{"formula": "MgCoF4", "sg": "Cmmm", "xc": "DFT-PBEsol", "shear modulus (Hill average) [GPa]": 42.81, "Young's modulus (Hill average) [GPa]": 113.6, "largest spin moment on one atom [μB]": 2.684, "Poisson's ratio (Hill average)": 0.327, "longitudinal speed of sound in a polycrystal [km/s]": 6.497, "transverse speed of sound in a polycrystal [km/s]": 3.296}
{"formula": "Pt2Ni2GeSi3", "sg": "Pm", "case": "+2% [100] uniaxial strain, lateral dimensions fixed", "xc": "DFT-PBEsol", "density of states within about 0.2 eV of the Fermi level [states/eV per atom]": 0.260, "energy relative to the unstrained cell [meV/atom]": 4.375, "uniaxial stress, positive in tension [GPa]": 5.490}
{"formula": "TiVSi4", "sg": "F222", "case": "(100) biaxial strain, ε = -1.2%", "xc": "revPBE", "density of states within about 0.2 eV of the Fermi level [states/eV per atom]": 0.315}
{"formula": "In2VPO8", "sg": "Amm2", "case": "(001) biaxial strain, ε = +2.4%", "xc": "HSEsol", "theoretical band gap [eV]": 4.35}
{"formula": "TaNbO5", "sg": "Pmm2", "case": "-1% uniaxial strain along [001]", "xc": "BLYP", "theoretical smallest direct gap [eV]": 2.147}
{"formula": "cubic SrTiO3", "sg": "Pm-3m", "measured": "formation enthalpy = -1671 kJ/mol (298 K, Kubaschewski's thermochemical tables)", "xc": "rSCAN", "formation energy [eV/atom]": -3.44}
{"formula": "In2PAs", "sg": "Pmm2", "case": "+3% biaxial strain in the (001) plane", "xc": "DFT-PBEsol", "lattice constant a [Å]": 4.361, "lattice constant b [Å]": 4.362, "lattice constant c [Å]": 17.31, "density [g/cm³]": 5.077, "mean distance to the nearest neighbour [Å]": 2.605, "shortest distance from P to its first shell of neighbours [Å]": 2.584}
{"formula": "LuAl3O6", "sg": "R3", "xc": "HSE06@PBE", "theoretical band gap [eV]": 6.74}
{"formula": "GdTlSeTe", "sg": "R3m", "xc": "MACE-MPA-0 (machine-learned potential)", "shear modulus (Hill average) [GPa]": 17.93, "Young's modulus (Hill average) [GPa]": 44.81, "elastic constant C11 [GPa]": 56.84, "elastic constant C12 [GPa]": 13.05, "elastic constant C13 [GPa]": 19.61, "elastic constant C33 [GPa]": 50.00}
{"formula": "Cr2MnB2", "sg": "P4/mbm", "xc": "DFT-PBEsol", "remark": "not the ground state", "net magnetic moment [μB/atom]": 0.18}
{"formula": "GaAlAsSb", "sg": "P3m1", "case": "(0001) biaxial strain, ε = +1.6%", "xc": "DFT-r2SCAN", "remark": "without LO-TO splitting", "highest zone-center phonon frequency [cm-1]": 316}
{"formula": "rock-salt SiC", "sg": "Fm-3m", "case": "+3.6% uniaxial strain along [111]", "xc": "DFT-PBEsol", "density of states within about 0.2 eV of the Fermi level [states/eV per atom]": 0.161, "mean Fermi velocity [10⁵ m/s]": 5.978, "energy relative to the unstrained cell [meV/atom]": 22.23, "uniaxial stress, positive in tension [GPa]": 22.63}
{"formula": "Mn2S2Se", "case": "ultrathin sheet", "xc": "DFT-PBE", "work function [eV]": 5.52}
{"formula": "GaAlO3", "sg": "R3m", "case": "+2% (0001) biaxial strain, out-of-plane dimension fixed", "xc": "MACE-MPA-0 (machine-learned potential)", "energy relative to the unstrained cell [meV/atom]": 12.28, "mean in-plane stress, positive in tension [GPa]": 9.412}
{"formula": "TaNbP2", "sg": "Imm2", "xc": "DFT-PBE", "remark": "without LO-TO splitting", "highest zone-center phonon frequency [cm-1]": 390}
{"formula": "EuAg5", "sg": "P6/mmm", "case": "+1% (0001) biaxial strain, out-of-plane dimension fixed", "xc": "DFT-PBE", "mean distance to the nearest neighbour [Å]": 2.940, "shortest distance from Eu to its first shell of neighbours [Å]": 3.307, "longest distance from Eu to its first shell of neighbours [Å]": 3.703}